Calculated properties

RS-DDH gives calcium titanate-type magnesium aluminium oxide a calculated largest energy gap near the Fermi level of 8.601 eV and a calculated highest occupied to lowest unoccupied eigenvalue gap of 8.601 eV.
TASK predicts that a neutral In monovacancy (site 1 of 3) in ordered In0.75Ga0.25S [Pm] (32-atom supercell) has a calculated largest energy gap near the Fermi level of 0.881 eV and a calculated highest occupied to lowest unoccupied eigenvalue gap of 0.550 eV.
HSE06 gives a Bi substitutional on Ge in germanium(IV) oxide (GeO2) [Ima2] (1 out of 12) a calculated largest energy gap near the Fermi level of 2.572 eV, a calculated highest occupied to lowest unoccupied eigenvalue gap of 1.896 eV, a net spin magnetic moment per cell of 1 μ_B and a maximum local spin moment of 0.355 μ_B. In the lab, undoped GeO2 (amorphous) shows an optical gap of 5.6 eV (absorption edge, fused glass).
r2SCAN gives a neutral Se monovacancy in LiAgAl2Se4 [I-4] (32-atom supercell) a calculated largest energy gap near the Fermi level of 2.498 eV and a calculated highest occupied to lowest unoccupied eigenvalue gap of 2.498 eV.
HSE06 predicts that a P substitutional on N (site 1 of 4) in Al2B5N7 [C2] (7.14% P doping) has a calculated largest energy gap near the Fermi level of 3.986 eV and a calculated highest occupied to lowest unoccupied eigenvalue gap of 3.986 eV.
HSE06 gives neutral interstitial Ca in Ca6Sn2NF [Fm-3m] (30-atom supercell) (remark: doubtful: the moment doesn't fit the electron count, so bands are partly filled on this k-mesh) a calculated largest energy gap near the Fermi level of 0.390 eV, a calculated highest occupied to lowest unoccupied eigenvalue gap of 0.000 eV, a net spin magnetic moment per cell of 1 μ_B and a maximum local spin moment of 0.110 μ_B.
evGW@r2SCAN gives stannite-type Cu2CdSiTe4 a calculated largest energy gap near the Fermi level of 0.918 eV and a calculated highest occupied to lowest unoccupied eigenvalue gap of 0.918 eV.
HLE16 predicts that a neutral Al monovacancy (next to 4 P) in GaAl5P3Sb3 [Pmm2] (24-atom supercell) (remark: doubtful: the moment doesn't fit the electron count, so bands are partly filled on this k-mesh) has a calculated largest energy gap near the Fermi level of 0.899 eV and a calculated highest occupied to lowest unoccupied eigenvalue gap of 0.000 eV.
BEEF-vdW gives Se substituting for O in Sr4NiO6 [R-3c] (4.17% Se) (remark: doubtful: the result may have an error that comes from the set-up or the analysis) a calculated largest energy gap near the Fermi level of 0.940 eV.
MGGAC predicts that a neutral Cs monovacancy in CsRbLi2Se2 [P4mm] (48-atom supercell) has a calculated largest energy gap near the Fermi level of 3.769 eV and a calculated highest occupied to lowest unoccupied eigenvalue gap of 0.000 eV.
DD-RSH-CAM predicts that La4Y2O9 [Cm] has a calculated largest energy gap near the Fermi level of 6.518 eV and a calculated highest occupied to lowest unoccupied eigenvalue gap of 6.518 eV.
HSE06 gives a Cu substitutional on Sn in AgSnInSe3 [Cmcm] (1 out of 6) a calculated largest energy gap near the Fermi level of 1.224 eV and a calculated highest occupied to lowest unoccupied eigenvalue gap of 0.000 eV.
DD-RSH-CAM gives ordered In0.75Al0.25N [Amm2] a calculated largest energy gap near the Fermi level of 1.274 eV and a calculated highest occupied to lowest unoccupied eigenvalue gap of 1.274 eV.
r2SCAN predicts that a neutral Te vacancy (site 5 of 5) in a sheet of Sb4STe5 (20-atom cell) has a calculated largest energy gap near the Fermi level of 0.561 eV and a calculated highest occupied to lowest unoccupied eigenvalue gap of 0.561 eV.
B1WC predicts that Co substituting for Al (site 3 of 3) in Al4CO4 [Cmc21] (1 in 16) has a calculated largest energy gap near the Fermi level of 2.490 eV, a calculated highest occupied to lowest unoccupied eigenvalue gap of 2.490 eV, a net spin magnetic moment per cell of 4 μ_B and a maximum local spin moment of 2.883 μ_B.
HSEsol predicts that Pd substituting for Ge in thortveitite-type Sc2Ge2O7 [C2/m] (1 in 6) has a calculated largest energy gap near the Fermi level of 2.130 eV and a calculated highest occupied to lowest unoccupied eigenvalue gap of 2.130 eV.
HSE06+D3(BJ) predicts that NbSe2ICl [P-1] has a calculated largest energy gap near the Fermi level of 1.800 eV and a calculated highest occupied to lowest unoccupied eigenvalue gap of 1.800 eV.
HSE06 predicts that a neutral C-on-Si antisite (site 3 of 3) in ZrSi2C3 [Pmm2] (24-atom cell) has a calculated largest energy gap near the Fermi level of 0.484 eV and a calculated highest occupied to lowest unoccupied eigenvalue gap of 0.484 eV.
B1WC gives a neutral Si-on-Ge antisite defect in ordered Ge0.125Si0.875 [Pmn2_1] (32-atom supercell) a calculated largest energy gap near the Fermi level of 1.253 eV and a calculated highest occupied to lowest unoccupied eigenvalue gap of 1.253 eV.
r2SCAN gives a neutral Ca monovacancy in matlockite-type calcium hydride chloride (48-atom supercell) a calculated largest energy gap near the Fermi level of 3.682 eV and a calculated highest occupied to lowest unoccupied eigenvalue gap of 0.000 eV.
DD-r2SCANH predicts that a neutral O interstitial in TlMnAlF6 [P312] (27-atom cell) (remark: doubtful) has a calculated largest energy gap near the Fermi level of 5.599 eV, a calculated highest occupied to lowest unoccupied eigenvalue gap of 5.599 eV, a net spin magnetic moment per cell of 13 μ_B and a maximum local spin moment of 4.696 μ_B.
HSEsol gives a Re substitutional on vanadium in alpha-divanadium pentoxide (1 out of 8) (remark: doubtful) a calculated largest energy gap near the Fermi level of 1.344 eV. Measurements on undoped V2O5 (Pmmn) find an optical gap of 2.31 eV (powder, diffuse reflectance).
HSE06 predicts that Hf2ZrS3Se3 [R3] has a calculated largest energy gap near the Fermi level of 1.377 eV and a calculated highest occupied to lowest unoccupied eigenvalue gap of 1.377 eV.
rVV10 predicts that a Pd substitutional on Hg in alpha-mercury(II) sulfide (1 out of 12) has a calculated largest energy gap near the Fermi level of 0.379 eV and a calculated highest occupied to lowest unoccupied eigenvalue gap of 0.379 eV. As measured, undoped HgS (cinnabar (alpha), P3121) has a band gap of 2.1 eV (direct).
r2SCAN predicts that neutral interstitial Ga in InGa6AlN8 [F-43m] (32-atom supercell) has a calculated largest energy gap near the Fermi level of 0.995 eV and a calculated highest occupied to lowest unoccupied eigenvalue gap of 0.000 eV.
LDA predicts that a neutral Cd-on-Mg antisite defect (next to 3 S and 1 Se) in Mg3Cd3S2Se4 [P3m1] (36-atom supercell) has a calculated largest energy gap near the Fermi level of 0.832 eV and a calculated highest occupied to lowest unoccupied eigenvalue gap of 0.832 eV.
HSE06 gives a Nb substitutional on Si in cubic barium silicide (1 out of 16) a calculated largest energy gap near the Fermi level of 0.669 eV, a calculated highest occupied to lowest unoccupied eigenvalue gap of 0.669 eV, a net spin magnetic moment per cell of 3 μ_B and a maximum local spin moment of 1.720 μ_B. As measured, undoped BaSi2 (phase not stated) has a band gap of 1.3 eV (indirect, approximate).
HSE06 predicts that a Hf substitutional on Nb in K2TaNbO6 [I4mm] (1 out of 4) has a calculated largest energy gap near the Fermi level of 2.787 eV and a calculated highest occupied to lowest unoccupied eigenvalue gap of 0.000 eV. Measurements on undoped KTa0.5Nb0.5O3 (alloy) find a band gap of 3.6 eV.
HSE06 predicts that a Hf substitutional on In in 3R-silver indium oxide (1 out of 7) has a calculated largest energy gap near the Fermi level of 1.602 eV and a calculated highest occupied to lowest unoccupied eigenvalue gap of 0.000 eV. Experimentally, undoped AgInO2 (3-layer polytype, R-3m) has a band gap of 2.1 eV (powder, diffuse reflectance).
r2SCAN+rVV10 gives a Cr substitutional on vanadium in tetragonal zircon bismuth vanadium tetraoxide (1 out of 6) (remark: doubtful) a calculated largest energy gap near the Fermi level of 1.570 eV.
HSE06 gives a neutral Pb monovacancy (site 1 of 2) in LiAlPb2O6 [R3] (40-atom supercell) a calculated largest energy gap near the Fermi level of 1.475 eV, a calculated highest occupied to lowest unoccupied eigenvalue gap of 0.000 eV, a net spin magnetic moment per cell of 4 μ_B and a maximum local spin moment of 0.666 μ_B.
DD-RSH-CAM predicts that Li2MgMnF6 [R3] has a calculated largest energy gap near the Fermi level of 10.89 eV, a calculated highest occupied to lowest unoccupied eigenvalue gap of 10.89 eV and a maximum local spin moment of 4.530 μ_B.